Calculated properties

crystal, symmetry, case, expt., method, volume [Å³ per atom]
CdI2-type zirconium ditelluride, -, -1.6% [1-100] uniaxial strain, -, r²SCAN+D3(BJ), 30.4
Y5ScNi2Zn4, C2/m, +1% biaxial strain in the (001) plane, -, hybrid DFT (HSE06), 21.3
Pd3V, Pm-3m, -0.5% (001) biaxial strain, unstrained Pd3V (I4/mmm): volume = 14.34 Å³/atom (diffraction), AM05, 14.0
Mo7Nb, P4/mmm, -, -, MACE-MPA-0 (machine-learned potential), 16.0
PtCo3Ni, R3m, -1.5% uniaxial strain along [010], -, PET-OMat-S (machine-learned potential), 12.0
Bi2FeSrO6, R3, +2% [0001] uniaxial strain, -, PET-OMat-S (machine-learned potential), 15.3
Sr4GaSi3, Pmm2, +0.5% uniaxial strain along [001], -, DFT (r2SCAN), 28.7
Sc3SbTe2, C2/m, ordered variant in Immm, -, DFT (r2SCAN), 25.6
ordered In0.75Al0.25Sb0.5As0.5, P3m1, -, -, PBEsol+D3(BJ), 29.5
ordered HgS0.5Se0.25Te0.25, P3m1, -, -, PET-MAD-S 1.6 (machine-learned potential), 29.3
ordered GaSb0.25As0.75, Cmc21, -, -, GFN1-xTB (tight binding), 25.3
α-boron oxide, -, -, volume = 9.05 Å³/atom (diffraction), r²SCAN+rVV10, 8.8
BiSb3Te3, R-3m, -, -, r²SCAN+D3(BJ), 32.8
Y3PtZn2, P-3m1, -, -, DFT (PBEsol), 21.2
RaSrCaFeSe6, F-43m, -, -, DFT (PBEsol), 26.0
PtZrGe2, P4/nmm, -, -, DFT (r2SCAN), 17.4